crystal	space group	system	theory	remark	result	experiment
Li2B4O7	I41cd	-	vdW-DF3-opt2	-	elastic constant C33 45.1 GPa; elastic constant C44 54.3 GPa; elastic constant C66 54.2 GPa	C33 = 56.8 GPa (tetragonal (4mm), single crystal), C44 = 57.5 GPa (single crystal, 298 K, plate resonance), C66 = 48.2 GPa (single crystal, 298 K, plate resonance)
lorándite TlAsS₂	-	r2SCAN+rVV10 optimized structure	HSE	-	computed band gap 2.20 eV	band gap = 1.8 eV (lorandite)
cesium manganese bromide (CsMnBr₃)	#194	-	HSE	-	elastic constant C33 36.5 GPa; elastic constant C44 1.1 GPa; elastic constant C66 6.9 GPa	C33 = 39.3 GPa (single crystal, 298 K, ultrasonic phase comparison), C44 = 2.9 GPa (single crystal, 298 K, ultrasonic phase comparison)
GaF3	R-3c	-	r²SCAN	-	formation energy -2.89 eV per atom	formation enthalpy = -1163 kJ/mol (hexagonal)
inverse spinel cobalt gallate	#74	-	MS2	-	computed band gap 0.56 eV	CoGa2O4 (spinel, Fd-3m): optical gap = 3.55 eV (single crystal, ellipsometry)
orthorhombic rhodium germanide	-	-	PBE0	-	lattice constant a 5.671 Å; lattice constant b 3.229 Å; lattice constant c 6.467 Å	a = 5.704, b = 3.215, c = 6.504 Å (orthorhombic MnP-type, Pnma setting, single crystal X-ray diffraction, on the paper's own axes)
rock-salt NaBr	Fm-3m	-	r2SCANh	-	TO phonon at Γ 138 cm⁻¹	zone-centre TO phonon = 134 cm⁻¹ (infrared reflectivity oscillator fit)
L12 Rh₃Ti	-	-	B3LYP	-	volume 14.3 Å³ per atom	volume = 13.96 Å³/atom (diffraction)
GdC2	I4/mmm	-	BLYP	-	lattice constant a 3.820 Å; lattice constant c 6.327 Å	a = 3.722, c = 6.295 Å
Pb4(BO3)2(SO4)	P21/c	on the r2SCAN structure	G0W0 and the Bethe-Salpeter equation, for the lowest exciton, which may be dark or indirect	estimated for the indirect exciton, with the direct one at 4.64 eV	computed optical gap 4.51 eV	band gap = 4.03 eV (monoclinic)
La2MgTiO6	P21/c	-	HSE	-	computed least direct gap 5.00 eV	-
γ′-Ni3Al	Pm-3m	-	HSE	-	formation energy -0.46 eV per atom	formation enthalpy = -37.5 kcal/mol (L1_2)